Calculated properties

formula & space group & system & theory & calculated band gap E_g [eV] & expt. \\
\hline
ThCuPO & P4/nmm & -2% biaxial strain in the (110) plane & DFT (PBEsol) & 0.0 & - \\
C6H10O6 & #5 & under 6 GPa & HSE06+D3(BJ) & 5.8 & - \\
Ga7Ge5 & #8 & - & optB86b-vdW & 0.0 & - \\
PtO & F-43m & - & HSE06 hybrid DFT & 0.0 & PtO (phase not stated): band gap 1.3 eV (anodic passive film on the metal) \\
LaTaN2O & #69 & (100)-plane biaxial strain: +1% & B3PW91 & 2.0 & unstrained LaTaN2O (alloy, C2/m): band gap 1.9 eV (optical measurement) \\
HfSn2ZrS8 & #12 & - & HSE06 hybrid DFT & 1.2 & - \\
BaAl2Ga2O7 & P63/m & at 4.5 GPa & HSE06 hybrid DFT & 6.0 & - \\
Mg6SnO8 & #225 & - & DD-PBE0 & 6.9 & - \\